- Ca₄AsSbO (I4mm, #107), +0.8% (100) biaxial strain: HSE12s theoretical lowest direct band-gap energy E_dir 2.009 eV
- In5N2P2As (R3m), +1.6% biaxial strain in the (0001) plane: PET-MAD-S 1.6 (machine-learned potential) strain energy Es 4.854 meV/atom, half-trace of the in-plane stress tensor (compression negative) 2.231 GPa
- anatase HfO2 (I41/amd), +1% uniaxial strain along [001]: r²SCAN (remark: without LO-TO splitting) highest Γ-point phonon frequency 670 cm-1 [experiment: unstrained HfO2 (monoclinic, P21/c): highest zone-centre phonon 774 cm⁻¹ (highest Raman-active mode, Raman spectroscopy)]
- Ge (Cmcm): optB88-vdW V/N 21.2 Å3/atom [experiment: Ge (Fd-3m): volume 22.63 Å³/atom (298 K, diffraction)]
- Ru₃Mo₃Al₂ (R32, #155): GGA-PBEsol density of states within about 0.2 eV of the Fermi energy 0.802 states/eV per atom, G_VRH 93.92 GPa, VRH Young's modulus 249.8 GPa, C11 357.3 GPa, C12 180.6 GPa, C13 193.4 GPa
- Cs₃ClBr₂ (P-3m1, #164): WC (remark: doubtful) hole eff. mass (directional harmonic avg.) 1.942 m₀
- CaSn₂Se₃ (P-3m1, #164): GGA-PBEsol (remark: doubtful: the gap is so narrow that the bands may be inverted) electron effective mass m* 0.14 m₀
- Mg₃Pd₆Ag₂Au (C2/m, #12), +0.8% (001) biaxial strain: HSE theoretical electronic band gap 0.00 eV